Computed values

formula & space group & functional & E_f [eV atom⁻¹] & expt. \\
\hline
K2Ca3Ge8 & Pm, #6 & r2SCAN & -0.39 & - \\
PdTa2S6 & C2/m, #12 & r2SCAN & -0.93 & - \\
SrTaSbO6 & P312, #149 & r2SCAN & -2.63 & - \\
RhSe2 & P-3m1, #164 & r2SCAN & -0.44 & - \\
Lu2Te5O13 & P-1 & r2SCAN+D4 & -1.88 & - \\
AcBi2NiReO9 & P21, #4 & r2SCAN+U & -2.00 & - \\
ZrCl3 & P-1 & r2SCAN+D4 & -2.07 & ZrCl3 (phase not stated): formation enthalpy -170.7 kcal/mol (298 K) \\
Li2MgS2 & P42/nmc, #137 & HSE06 & -1.46 & - \\
La2CdS2I4 & R-3m & r2SCAN+rVV10 & -1.68 & - \\
KCrSn2O6 & P2/m & r2SCAN+U & -2.03 & - \\
Ti2O3(SO4) & Cccm, #66 & HSE06 & -2.45 & - \\
LaPd2Al2 & P4/nmm, #129 & r2SCAN & -0.89 & - \\
Cs2CoAs2 & Amm2 & r2SCAN+rVV10 & -0.42 & - \\
Na2C2O5 & Amm2, #38 & HSE06 & -1.61 & - \\
Mn2FeMoO6 & P1, #1 & r2SCAN+U & -1.94 & - \\
Tl2Ag2HfSe4 & C222, #21 & r2SCAN+rVV10 & -0.68 & - \\
Ba2RhNbO6 & P4/mmm, #123 & r2SCAN & -2.63 & - \\
Cs2KFeF6 & P4/mmm, #123 & r2SCAN+U & -2.87 & - \\
KNbO3 & Amm2 & PBE & -2.52 & formation enthalpy -1336 kJ/mol (orthorhombic perovskite, powder, 298 K, oxide melt solution calorimetry with thermochemical cycle) \\
Cs3CoO4 & I-42m & r2SCAN & -1.33 & - \\
(SClF2)(AsF6) & P21, #4 & r2SCAN+D4 & -1.92 & - \\
Ta2WB4 & Immm & PBE & -0.54 & - \\
RbAuF4 & P4/mbm, #127 & r2SCAN & -1.95 & - \\
BeAl2S4 & Pnma, #62 & r2SCANh & -1.19 & - \\